First-principles data

Task: estimate the DFT-r2SCAN result for Ni3Sn (space group P63/mmc, No. 194).
Answer: volume 13 Å³/atom
As measured, it has a volume of 12.89 Å³/atom (diffraction).

Task: estimate the MACE-MPA-0 (machine-learned potential) result for fcc Co.
Answer: volume 11 Å³/atom
When it is measured, the volume is 11.13 Å³/atom (diffraction).

Q: What does GFN1-xTB (tight binding) give for NbSeS (space group P-3m1) (4 + 4 superlattice) (remark: doubtful: it relaxed to a cell whose proportions differ from the given one's by over 8%)?
A: The volume is 16 Å³/atom.

Q: What does PET-OMAD-S (machine-learned potential) give for HfTiGe (space group P4/nmm, No. 129)?
A: The volume is 17 Å³/atom.

Q: What does SevenNet-l3i5+D3(BJ) (machine-learned potential) give for Ca6SnGeO2 (space group P4/mmm) (1 + 1 superlattice)?
A: The volume is 21 Å³/atom.

Task: estimate the DFT-PBEsol result for BaAgSb (space group P63/mmc, No. 194).
Answer: volume 30 Å³/atom
As measured, it has a volume of 30.99 Å³/atom (diffraction).

Task: estimate the SevenNet-0 (machine-learned potential) result for Nb2Ta2AlGa (space group P-6m2, No. 187) (1/1 superlattice).
Answer: volume 17 Å³/atom

Q: What does SevenNet-0 (machine-learned potential) give for CsRbH2Te2 (space group Pm, No. 6) (1/1 superlattice)?
A: The volume is 37 Å³/atom.